fluorite EuF2: theory against experiment

Longitudinal speed of sound
- calculated, DFT-r2SCAN: 4.33 km/s
- measured: 4.085 km/s (fluorite, 300 K, Hill average, ultrasonic pulse)

Formation energy
- calculated, DFT-r2SCAN: -4.09 eV/atom
- calculated, r2SCAN0: -4.214 eV/atom
- calculated, vdW-DF-cx: -3.832 eV/atom
- calculated, r2SCANh: -4.148 eV/atom
- calculated, DFT-PBE: -3.762 eV/atom
- calculated, RPBE: -3.649 eV/atom
- calculated, HSEsol: -4.012 eV/atom
- calculated, DFT-HSE06: -3.972 eV/atom
- calculated, SevenNet-0 (machine-learned potential): -3.768 eV/atom
- calculated, rVV10: -3.921 eV/atom
- calculated, DFT (LDA): -4.012 eV/atom
- calculated, DFT-PBEsol: -3.788 eV/atom
- calculated, PBE0: -3.988 eV/atom
- calculated, r2SCAN+D4: -4.121 eV/atom
- measured: -1188 kJ/mol, or -4.105 eV/atom (formation enthalpy, 298 K, Knudsen effusion with gas dissociation energy)
- measured: -1188 kJ/mol, or -4.104 eV/atom (formation enthalpy)

Volume
- calculated, DFT-r2SCAN: 16.32 Å³/atom
- calculated, RPBE: 17.97 Å³/atom
- calculated, DFT-PBEsol: 15.85 Å³/atom
- calculated, r2SCAN+D3: 16.16 Å³/atom
- calculated, BLYP: 17.45 Å³/atom
- calculated, PBEsol, at 300 K with vibrations, on the crystal relaxed again in that: 16.25 Å³/atom
- calculated, DFT (LDA): 15.11 Å³/atom
- calculated, rev-vdW-DF2: 16.4 Å³/atom
- calculated, r2SCAN, at 300 K with vibrations: 16.62 Å³/atom
- calculated, revPBE+D3: 16.98 Å³/atom
- calculated, PBE0: 16.73 Å³/atom
- calculated, DFT-PBE: 16.92 Å³/atom
- calculated, DFT-HSE06: 16.75 Å³/atom
- calculated, optB86b-vdW: 16.32 Å³/atom
- measured: 16.23 Å³/atom (diffraction)